formula	space group	system	theory	calculated band gap [eV]	expt.
Li2CsI3	#115	under an applied pressure of 4 GPa	hybrid DFT (HSE06)	4.98	-
Mg2Zn2S3Se	P3m1	+2% uniaxial strain along [11-20]	LDA (VWN)	1.59	-
Ta3Pd	Pm-3n	-	vdW-DF-C09	0.00	-
4H-SiC	P63mc	-1% biaxial strain in the (10-10) plane	HSE03	2.90	unstrained SiC (4H, P63mc): band gap 3.23 eV (indirect)
Ag2CdVTe4	I-42m	-0.5% uniaxial strain along [001]	DFT-PBEsol	0.00	-
MgMoO4	#63	-	MS1	4.20	MgMoO4 (C2/m): band gap 4.97 eV (single crystal, optical absorption edge)
B1 NaCl	-	-	M05	7.76	optical gap 7.9 eV (lowest absorption peak)
Ga3AsSb2	Imm2	on the lattice of In3AsSb2	hybrid DFT (HSE06)	0.00	-
zinc blende BeSe	#216	-2.4% (111) biaxial strain	AM05	2.32	unstrained BeSe (F-43m): band gap 4.2 eV
In2AlAsSb2	P3m1	+1% biaxial strain in the (0001) plane	hybrid DFT (HSE06)	0.20	-
Sc3Sn	#194	-	vdW-DF3-opt1	0.00	-
ZrPtGe	#216	under an applied pressure of 4.5 GPa	rMGGAC	1.24	-
BaSr3Mg2Sb3As	Cm	-	hybrid DFT (HSE06)	1.44	-
ScCuOTe	P4/nmm	-	LAK	0.85	-
SrCuPb	#109	-	DFT (r2SCAN)	0.00	-
La3SbTe2	#71	-	DFT (LDA)	0.00	-
IF	#63	-	r2SCAN+D3(BJ)	0.79	-
Be2Ge2P3Sb	#5	-	hybrid DFT (HSE06)	1.04	-
MgSnF6	#225	-	DD-RSH-CAM	12.65	-
InGaAl2P4	P-4m2	-	r2SCANh	2.35	-
PbMg4S3Se2	#12	-	HISS+SOC	2.40	-
VZr2Se2S4	C2/m	-	PBEsol+DMFT	0.00	-
CsYBiH	#156	using the CsInBiH cell parameters	DFT-PBEsol	1.69	-
BaSiP2O8	#12	ε_[010] = -2%, uniaxial	B3LYP	7.67	-
K2SICl3Br2	#42	-	DD-r2SCANH	2.77	-
MnPbO3	#148	-	mBEEF	2.05	-
Al4BNAs4	#160	using the Al4BNP4 cell parameters	PBEsol+D3(BJ)	0.00	-
SiSSe	#9	-	DFT-PBEsol	2.51	-
BiInO3	Pna21	+1.5% biaxial strain in the (010) plane, other dimensions held	v2-sregTM	3.22	-
delafossite AgAlO2	#166	+1.5% (10-10) biaxial strain	LC-ωPBE	8.12	unstrained AgAlO2 (R-3m): optical gap 3.6 eV (powder, diffuse reflectance)
Mn4Fe3Ni	#123	-	DFT (r2SCAN)	0.00	-
KBiTe2	#160	under an applied pressure of 3 GPa	hybrid DFT (HSE06)	1.62	-